DFT results

Compound & Symmetry & Functional & Result & experiment \\
\hline
thallous oxide & R$\bar{3}$m, no. 166 & HSEsol & volume 22.4 Å³ per atom & volume 22.51 Å³/atom (diffraction) \\
D88 Zr$_5$Si$_3$ & - & SCAN & volume 19.3 Å³ per atom & volume 18.71 Å³/atom (diffraction) \\
calciotantite (CaTa$_4$O$_{11}$) & - & PBE & energy of formation -2.94 eV per atom & - \\
Ni3V2O8 & Cmce & RPBE & bulk modulus 116 GPa & bulk modulus 139 GPa (orthorhombic kagome staircase, 298 K, third-order Birch-Murnaghan fit, synchrotron X-ray diffraction) \\